Calculated properties

MgRhAgGa [F-43m]
functional: HSE12s
cell volume per atom: 15 Å3/atom

Ta3NbAs4 [C2]
functional: DFT-r2SCAN
cell volume per atom: 17 Å3/atom

Ta4N3 [I4/mmm], +1.6% uniaxial strain along [001]
functional: DFT (LDA)
cell volume per atom: 11 Å3/atom

B-Ta₂O₅, pressurized to 6 GPa
functional: r2SCAN+rVV10+SOC
cell volume per atom: 11 Å3/atom
measured: Ta2O5 (Pmmm) at ambient pressure: volume 12.73 Å³/atom (diffraction)